Calculated properties

At the r²SCAN+rVV10 level, TlNbOF4 [Pmna] shows a cell volume per atom of 15.6 Å³/atom.

According to r²SCAN, MoOsB4 [Pmma] has a cell volume per atom of 9.2 Å³/atom.

According to r²SCAN+rVV10, Sc(SCN)S [Pmmn] has a cell volume per atom of 22.5 Å³/atom.

According to r²SCAN, In3HgPd4 [Im-3m] has a cell volume per atom of 17.4 Å³/atom.

According to r²SCAN, MgCsI3 [P63/mmc] has a cell volume per atom of 42.0 Å³/atom.

At the r²SCAN level, AlGaSr [P63/mmc] shows a cell volume per atom of 26.7 Å³/atom.

At the r²SCAN+rVV10 level, Cd3LaTlSe5 [P3m1] shows a cell volume per atom of 29.7 Å³/atom.

According to r²SCAN, SnThSe [P4/nmm] has a cell volume per atom of 26.7 Å³/atom.

According to r²SCAN, PdPbSb [P213] has a cell volume per atom of 24.7 Å³/atom.

According to r²SCAN+rVV10, HgICl [Cmc21] has a cell volume per atom of 33.7 Å³/atom.

According to r²SCAN+rVV10, LiK2OCl [P4/mmm] has a cell volume per atom of 20.7 Å³/atom.

At the r²SCAN+rVV10 level, SrAl2P2 [P63/mmc] shows a cell volume per atom of 22.6 Å³/atom.

According to r²SCAN, SnAgPd2 [Fm-3m] has a cell volume per atom of 16.7 Å³/atom.

Experiment gives MnW2B2 (P4/mbm) a volume of 10.58 Å³/atom (diffraction). According to r²SCAN, MnW2B2 [P4/mbm] has a cell volume per atom of 10.6 Å³/atom.

According to r²SCAN+rVV10, NaSH [P63mc] has a cell volume per atom of 21.7 Å³/atom.

At the r²SCAN level, In3AsS3 [Amm2] shows a cell volume per atom of 28.2 Å³/atom.